Calculated properties

## 39R-SiC
MACE-MPA-0 (machine-learned potential) results
atomic volume: 10.6 Å³/atom
lab value: SiC (P3m1): volume 10.35 Å³/atom (diffraction)

## NaCrNbS4 [P2/m]
GGA-PBE results
calculated band gap: 0.00 eV

## ThGa2 [I4_1/amd], (001) in-plane biaxial strain of +1.6%
GGA-PBEsol results
strain energy: 6.219 meV atom⁻¹
average of the two in-plane principal stresses (tension taken as positive): 2.860 GPa

## berlinite-type GaPO4, (0001) in-plane biaxial strain of +1.5%
GGA-PBE results
calculated band gap: 4.34 eV
lab value: unstrained GaPO4 (P3121): band gap 7.1 eV

## CoNi3Si8 [R-3m], -0.5% biaxial strain in the (0001) plane
GFN1-xTB (tight binding) results
atomic volume: 14.5 Å³/atom

## ordered Zr0.5Ti0.5S2 [I-4m2], (110) in-plane biaxial strain of +2%
PET-OMat-S (machine-learned potential) results
atomic volume: 23.1 Å³/atom

## HfGeSi2O8 [I-4m2], -1% biaxial strain in the (110) plane
SevenNet-0 (machine-learned potential) results
strain energy: 2.053 meV atom⁻¹
average of the two in-plane principal stresses (tension taken as positive): -3.196 GPa

## ScGe2InTe5 [P3m1], +1% biaxial strain in the (0001) plane
r2SCAN+rVV10 results
remark: doubtful: it includes the strain energy of another functional's geometry
strain energy: 6.302 meV atom⁻¹

## MgMn4S6 [R-3]
GGA-PBEsol results
density of electronic states g(E) within roughly 0.4 eV on either side of the Fermi level: 0.554 states/eV per atom
spin polarization P close to the Fermi level: -2.45 %
highest spin moment of any atom: 3.117 Bohr magnetons

## FeNiW2O8 [C2/m]
r²SCAN results
highest spin moment of any atom: 3.740 Bohr magnetons

## rock-salt LiCl [Fm-3m], -1% biaxial strain in the (001) plane
GGA-PBEsol results
calculated density: 2.197 g/cc
mean NN distance: 2.507 Å
minimum first-shell coordination distance d_min of Cl: 2.507 Å
d_max from Cl to its first coordination shell: 2.549 Å
out-of-plane strain normal to (001): 0.678 %
lab value: unstrained LiCl (rock-salt, Fm-3m): density 2.068 g/cm³ (298 K)

## TiGa3N4 [Pm-3m]
GGA-PBE results
calculated density: 6.524 g/cc
mean NN distance: 2.152 Å
lattice parameter a: 4.303 Å
average distance from the Ti site to its 6 nearest neighbors: 2.152 Å

## MgZn5O6 [Cm]
SevenNet-0 (machine-learned potential) results
atomic volume: 12.4 Å³/atom

## Li2TaNbO6 [R3]
HSE06@PBE results
calculated lowest direct band-gap energy E_dir: 5.476 eV

## wurtzite MgTe
GGA-PBEsol results
calculated lowest direct band-gap energy E_dir: 2.387 eV
lab value: band gap 3.49 eV (β, wurtzite, direct)

## WSeTe [P-3m1]
RPBE results
remark: doubtful: it includes the strain energy of another functional's geometry
enthalpy of formation: -0.19 eV per atom